Calculated properties

Within r²SCAN, NaPO3 (space group R-3c) (-3% biaxial strain in the (0001) plane) is found to have an out-of-plane strain normal to (0001) of 2.592 %.

MoTi3N2 (space group Imm2) (-1.5% uniaxial strain along [001]) was studied in PET-OMat-S (machine-learned potential), where its mean atomic volume equals 12.4 Å³ per atom.

Within PBE, a sheet of HfS2 (remark: without LO-TO splitting) is found to have a top zone-centre optical mode of 315 cm^-1.

Zr2SrBaO6 (space group P4/mmm) was studied in HSEsol, where its calculated direct band gap equals 4.802 eV.

HfIn2CdO6 (space group P-6m2) was studied in MACE-MPA-0 (machine-learned potential), where its elastic tensor component C11 equals 154.7 GPa, its elastic tensor component C12 equals 200.7 GPa, its elastic tensor component C13 equals 49.77 GPa, its elastic tensor component C33 equals 70.10 GPa and its elastic tensor component C44 equals 29.90 GPa.

Within LDA, WTa (space group Cmmm) is found to have a near-Fermi-level density of states (DOS, window half-width ≈ 0.2 eV) of 0.688 states/eV per atom and a mean Fermi speed of 6.815 10⁵ m/s.

Within r2SCAN+D3(BJ), WNbSe3Te (space group P3m1) (+2% uniaxial strain along [1-100]) is found to have a near-Fermi-level density of states (DOS, window half-width ≈ 0.2 eV) of 0.522 states/eV per atom, a strain energy per atom of 3.953 meV/atom and a uniaxial stress (+ tensile, − compressive) of 2.899 GPa.

SiC (space group P63/mmc) was studied in SCAN, where its near-Fermi-level density of states (DOS, window half-width ≈ 0.2 eV) equals 0.093 states/eV per atom.

Sn2HfGeO8 (space group Pmmm) (+1.6% biaxial strain in the (100) plane, other dimensions held) was studied in MACE-MPA-0 (machine-learned potential), where its strain energy per atom equals 7.057 meV/atom and its direction-averaged in-plane stress σ_ip (positive for tension) equals 5.643 GPa.

Within PBE, Nb2LiNaO6 (space group R3) (+1.6% biaxial strain in the (0001) plane) is found to have a unit cell dimension a of 5.408 Å, a unit cell dimension c of 15.00 Å, a mass per unit volume of 4.088 g/cc, an average nearest-neighbor distance ⟨d_NN⟩ of 1.986 Å, a minimum first-shell coordination distance d_min of Li of 2.287 Å and a distance from Li to its farthest first-shell neighbor of 2.330 Å.

GaMnNi2 (space group I4/mmm) (+3% uniaxial strain along [100], other dimensions held) was studied in MACE-MPA-0 (machine-learned potential), where its strain energy per atom equals 7.212 meV/atom and its uniaxial stress (+ tensile, − compressive) equals 6.205 GPa.

cubic double perovskite BiNaCs2I6 was studied in PBE, where its electron effective mass m* equals 0.33 m0.

Within PBE+D3(BJ), AlAgO2 (space group P63/mmc) (+0.5% biaxial strain in the (0001) plane) is found to have a mean atomic volume of 11.3 Å³ per atom. As measured, unstrained AlAgO2 (P63/mmc) has a volume of 11.09 Å³/atom (diffraction).

TaTiSi2 (space group R-3m) (on the lattice of WTiSi2) was studied in PBEsol, where its near-Fermi-level density of states (DOS, window half-width ≈ 0.2 eV) equals 0.567 states/eV per atom and its mean Fermi speed equals 4.192 10⁵ m/s.

Within rev-vdW-DF2, GeSe (space group P63mc) is found to have a mass per unit volume of 4.409 g/cc, an average nearest-neighbor distance ⟨d_NN⟩ of 2.613 Å, a unit cell dimension a of 4.754 Å, a unit cell dimension c of 5.836 Å and a d_min(Ge–any atom) of 2.613 Å. In the lab, GeSe (Pnma) shows a density of 5.6 g/cm³.

InSc6N7 (space group R-3m) (-2% uniaxial strain along [11-20]) was studied in PBEsol, where its strain energy per atom equals 5.753 meV/atom and its uniaxial stress (+ tensile, − compressive) equals -7.978 GPa.

ZnCdMg2O4 (space group C2/m) was studied in mBJ, where its calculated bandgap energy equals 2.65 eV.

Within LDA, ilmenite-type LiNbO3 (space group R-3) is found to have a formation energy per atom of -2.88 eV/atom. As measured, LiNbO3 (hexagonal, R3c) has a formation enthalpy of -1365.2 kJ/mol (298 K).

TaZrC2 (space group R-3m) was studied in PBE (remark: doubtful: it includes the strain energy of another functional's geometry), where its formation energy per atom equals -0.85 eV/atom.

ZrW3TiC5 (space group R3m) (+2.4% biaxial strain in the (0001) plane, other dimensions held) was studied in PBEsol (remark: doubtful), where its strain energy per atom equals 26.28 meV/atom.

Ge5Sn (space group I-4m2) (-0.75% uniaxial strain along [001]) was studied in CHGNet 0.3.0 (machine-learned potential) (remark: doubtful: it relaxed to a cell whose proportions differ from the given one's by over 8%), where its strain energy per atom equals 0.012 meV/atom and its uniaxial stress (+ tensile, − compressive) equals -0.043 GPa.

Sn2MnO5 (space group Cmcm) was studied in PBE+U, where its net magnetic moment μ equals 0.00 μ_B/atom.

Within r2SCAN+rVV10, Au2AgGe (space group Amm2) (on the lattice of Au2AgSn) is found to have a near-Fermi-level density of states (DOS, window half-width ≈ 0.2 eV) of 0.342 states/eV per atom.

KLaZrNbO6 (space group F-43m) (at 2.5 GPa) was studied in PBEsol, where its near-Fermi-level density of states (DOS, window half-width ≈ 0.2 eV) equals 0.237 states/eV per atom.

Within Stillinger-Weber (force field), wurtzite ZnSe (+3% biaxial strain in the (0001) plane, other dimensions held) is found to have a frequency of the lowest Γ-point optical mode (negative values denote imaginary frequencies) of 79.82 cm^-1.

Within PBE, CoNa5SO2 (space group P4/mmm) is found to have a mean atomic volume of 19.1 Å³ per atom. Measurements on it find a volume of 18.92 Å³/atom (diffraction).

BaFe2SnO6 (space group P4/mmm) was studied in PET-OMat-S (machine-learned potential), where its incompressibility equals 140 GPa.

InAl3As4 (space group P2/m) (at 2.5 GPa) was studied in PET-OMAD-S (machine-learned potential), where its mean atomic volume equals 18.8 Å³ per atom.

Within rVV10, WMoTe4 (space group Pm) (+3% shear strain between [010] and [001]) is found to have an average nearest-neighbor distance ⟨d_NN⟩ of 2.781 Å, a minimum first-shell coordination distance d_min of Mo of 2.738 Å and a distance from Mo to its farthest first-shell neighbor of 2.908 Å.

Within PBE, calcite-type ScBO3 (at 1.5 GPa) is found to have a mean atomic volume of 10.2 Å³ per atom. In the lab, ScBO3 (R-3c) at ambient pressure shows a volume of 9.93 Å³/atom (diffraction).

VRbCl3 (space group P63/mmc) (+2.25% biaxial strain in the (0001) plane) was studied in PBEsol, where its highest spin magnetic moment among all atomic sites equals 2.493 μ_B. In the lab, unstrained VRbCl3 (P63/mmc) shows an ordered moment of 2.3 μB (for V, extrapolated to 0 K).

Within r²SCAN, anti-CdI2-type Ag2F is found to have a formation energy per atom of -0.85 eV/atom. As measured, Ag2F (P-3m1) has a formation enthalpy of -210.7 kJ/mol (anti-CdI2 type, 298 K).